First-principles data

Formula; Space group; Case; Method; Remark; Result; experiment
Ba1 Hf1 O6 Sn1 Sr1; F-43m, cubic; -; r2SCAN; -; net spin moment 0.0 μB per atom; -
Ba2LaSbO6; C2/m; -; r2SCAN; -; net spin moment 0.0 μB per atom; -
Ca3 Ge13 Pt4(110) surface; Pm-3n, cubic; alternative termination; r2SCAN; perhaps lowered by a distortion; surface formation energy 0.6 J m⁻²; -
CsGdZnSe3; Cmcm; -; r²SCAN+rVV10; -; volume per atom 30 Å³/atom; volume = 30.14 Å³/atom (153 K, diffraction)
Ac3Cu4Ge4; Immm; (013) surface; r2SCAN; -; vacuum work function 2.9 eV; -
Ni3Ga4Sb; R3m; -; r2SCAN; -; bulk modulus B_0 117 GPa; -
La2 O3(01-12) surface; R-3c, rhombohedral; -; r2SCAN; on (01−12), next to La and O; "r²SCAN barrier height E_b for dissociative chemisorption of gaseous H2 0.19 eV; r²SCAN barrier height ΔE‡ for dissociating adsorbed H2 0.32 eV; H2 dissociation TS energy (r2SCAN) 0.19 eV; r²SCAN co-adsorption energy of adjacent H2 fragments -0.16 eV"; -
As2 I9 Sc1; P1, triclinic; -; r²SCAN+rVV10; -; "calculated density 4.95 g/cm3; energy relative to competing phases 2 meV per atom; cohesive energy E_c 2.56 eV atom⁻¹"; -
CaSnN2; R-3m; -; r²SCAN+rVV10; -; bulk modulus B_0 162 GPa; -
Ge1 La1 Mg1; P4/nmm, tetragonal; -; r2SCAN; -; net spin moment 0.3 μB per atom; -
Ge1 S2; Ibam, orthorhombic; Ge-site Ga (Ga_Ge); r²SCAN+rVV10, against HSE06's band edges; relaxed again to an a axis 7% longer than its try's; "depth of the impurity acceptor level above the top of the valence band 1.19 eV; deepest defect level measured from the nearest band edge 1.19 eV"; -
ordered Ga0.2Al0.8N(310) surface; Cmc21, orthorhombic; -; r2SCAN; -; surface formation energy 2.4 J m⁻²; -
CsOH·3H2O; P21/c, monoclinic; -; HSE06; -; calculated smallest direct gap 6.51 eV; -
Al1 I32 K24 Mg3; R3m, rhombohedral; -; r²SCAN+rVV10; -; net spin moment 0.0 μB per atom; -
wurtz-stannite Li2CdGeO4; -; -; r2SCAN; -; "modulus of rigidity (G) 37 GPa; modulus of elasticity in tension 97 GPa"; -
Al12 Cs3 N9 O5; P-42m, tetragonal; -; r²SCAN+rVV10; -; formation energy per atom -1.9 eV atom⁻¹; -